{"formula": "Ga₉Mn₃Y", "sg": "C2/m", "case": "[001] axis strained uniaxially by +3%", "xc": "DFT (PBEsol)", "net moment [μB/atom]": 0.34}
{"formula": "AlGa₄In₃As₈", "sg": "Pm", "case": "biaxial ε∥ = +2%, (010) plane", "xc": "HSE06 hybrid DFT", "calculated band gap [eV]": 0.41}
{"formula": "Al₂CoSi₂", "sg": "C2/m", "xc": "DFT-LDA", "remark": "doubtful: it includes the strain energy of another functional's geometry", "energy of formation [eV/atom]": -0.36}
{"formula": "Tl₂SCl₄Br₂", "sg": "I4/mmm", "xc": "HSE06 hybrid DFT", "calculated smallest direct gap [eV]": 2.860}
{"formula": "AlGa₄InN₆", "sg": "Pmm2", "xc": "HSEsol", "calculated smallest direct gap [eV]": 2.517, "median energy of the optical transitions [eV]": 8.684}
{"formula": "Al₂CoRh₂FeMn₂", "sg": "P-4m2", "xc": "PET-OMat-S (machine-learned potential)", "volume [Å³/atom]": 12.6}
{"formula": "strontium thioaluminate (SrAl₂S₄)", "sg": "I422", "xc": "DFT (PBEsol)", "elastic constant C33 [GPa]": 126.7, "elastic constant C44 [GPa]": 25.24, "Poisson's ratio (Hill average)": 0.241, "longitudinal speed of sound in a polycrystal [km/s]": 5.105, "transverse speed of sound in a polycrystal [km/s]": 2.983, "elastic Debye temperature [K]": 347.4}
{"formula": "SrTa2O6", "sg": "P4/mmm", "case": "+2% biaxial strain in the (001) plane", "xc": "DFT (PBEsol)", "remark": "doubtful", "mean electron mass [m_e]": 0.41}
{"formula": "Al₅Co₄Mn", "sg": "P4/mmm", "case": "[100] axis strained uniaxially by +1.5%", "xc": "PET-OMat-S (machine-learned potential)", "volume [Å³/atom]": 11.9}
{"formula": "ordered HfS₀.₅Se₁.₅", "sg": "P3m1", "xc": "PET-OMat-S+D3(BJ) (machine-learned potential)", "remark": "without LO-TO splitting", "top optical phonon [cm-1]": 303}
{"formula": "SnCu₆", "sg": "R-3m", "case": "biaxial ε∥ = +0.75%, (10-10) plane", "xc": "GFN1-xTB (tight binding)", "energy relative to the unstrained cell [meV/atom]": 0.359, "mean in-plane stress, positive in tension [GPa]": 0.461}
{"formula": "Mg₄RbP₃", "sg": "R-3m", "xc": "r2SCAN meta-GGA", "density [g/cm³]": 2.385, "mean distance to the nearest neighbour [Å]": 2.639, "lattice constant a [Å]": 4.282, "lattice constant c [Å]": 36.26, "mean distance from the Mg site to its first shell of neighbours [Å]": 2.585}
{"formula": "Zn₂Cd₂MgO₅", "sg": "C2", "xc": "HSE06 hybrid DFT", "calculated band gap [eV]": 1.78}
{"formula": "AlAg3", "sg": "Pm-3m", "xc": "HSE06 hybrid DFT", "remark": "doubtful: it includes the strain energy of another functional's geometry", "energy of formation [eV/atom]": -0.04}
{"formula": "SrScS2", "sg": "R-3m", "xc": "DFT (PBEsol)", "density of states within about 0.2 eV of the Fermi level [states/eV per atom]": 0.419, "mean Fermi velocity [10⁵ m/s]": 5.274, "shear modulus (Hill average) [GPa]": 50.63, "Young's modulus (Hill average) [GPa]": 124.9, "elastic constant C11 [GPa]": 136.8, "elastic constant C12 [GPa]": 36.97}
{"formula": "MnK₂I₆", "sg": "Fm-3m", "xc": "optB86b-vdW", "largest spin moment on one atom [μB]": 3.280}
{"formula": "Mn5Pt4Au", "sg": "P4/mmm", "xc": "PBEsol+DMFT", "remark": "not the ground state", "largest lasting moment of a d shell in the paramagnet [μB]": 3.989, "largest instantaneous moment of a d shell [μB]": 4.084}
{"formula": "C₁₈H₁₂", "sg": "C2/c", "xc": "GW (G0W0 from r2SCAN)", "calculated band gap [eV]": 4.15, "experimental value": "optical gap = 3.3 eV (20 K, transmission EELS)"}
{"formula": "SnIn₂PbO₆", "sg": "R-3", "case": "at 1.5 GPa", "xc": "TM", "remark": "doubtful", "hole mass (harmonic mean over directions) [m_e]": 1.394}
{"formula": "In₂BaO₄", "sg": "R-3m", "xc": "MACE-MPA-0+D3(BJ) (machine-learned potential)", "bulk modulus [GPa]": 79}
{"formula": "GaAu₂Se₃", "sg": "Cc", "xc": "DFT (PBEsol)", "density of states within about 0.4 eV of the Fermi level [states/eV per atom]": 0.403}
{"formula": "hexagonal zinc metatitanate", "case": "(0001) in-plane biaxial strain of +3%, no out-of-plane cell relaxation", "xc": "r2SCAN meta-GGA", "mean electron mass [m_e]": 3.18}
{"formula": "Cu₄AgCo₃", "sg": "Pmm2", "xc": "HSE06 hybrid DFT", "density of states within about 0.2 eV of the Fermi level [states/eV per atom]": 0.245, "spin polarisation near the Fermi level [%]": -14.56, "largest spin moment on one atom [μB]": 2.084}
{"formula": "Bi₃Cd₂MnS₆", "sg": "C2/m", "xc": "MACE-MPA-0 (machine-learned potential)", "remark": "not the ground state", "energy of formation [eV/atom]": -0.32}
{"formula": "GaCa₂AgS₄", "sg": "Pmn2₁", "xc": "PET-MAD-S 1.6 (machine-learned potential)", "energy of formation [eV/atom]": -1.41}
{"formula": "UNI", "sg": "P4/nmm", "xc": "MS-B86bl", "net moment [μB/atom]": 0.67}
{"formula": "CuMoNbTi", "sg": "Pmmm", "case": "biaxial ε∥ = +1.5%, (001) plane", "xc": "BLYP", "density of states within about 0.4 eV of the Fermi level [states/eV per atom]": 0.898}
{"formula": "YSb₂O₄Cl", "sg": "P4/mmm", "xc": "r2SCAN meta-GGA", "hole mass (harmonic mean over directions) [m_e]": 0.786, "shear modulus (Hill average) [GPa]": 46.28, "Young's modulus (Hill average) [GPa]": 117.6, "elastic constant C11 [GPa]": 197.8, "elastic constant C12 [GPa]": 107.5}
{"formula": "BeMgSi₂As₄", "sg": "I-4", "case": "biaxial ε∥ = -2%, (001) plane", "xc": "LAK", "mean electron mass [m_e]": 0.35}
{"formula": "Al₃Ni₂Mn", "sg": "P4/mmm", "xc": "TASK", "reflectance at 589 nm [%]": 51.16, "refractive index at 589 nm": 2.050, "extinction coefficient at 589 nm": 2.736, "refractive index at 193 nm": 1.847, "extinction coefficient at 193 nm": 2.099}
{"formula": "C12H8N2Te4", "sg": "P-1", "xc": "mBEEF", "remark": "doubtful: it includes the strain energy of another functional's geometry", "energy of formation [eV/atom]": 0.23}
{"formula": "CuNi", "sg": "Pm-3m", "xc": "MS-B86bl", "volume [Å³/atom]": 10.9}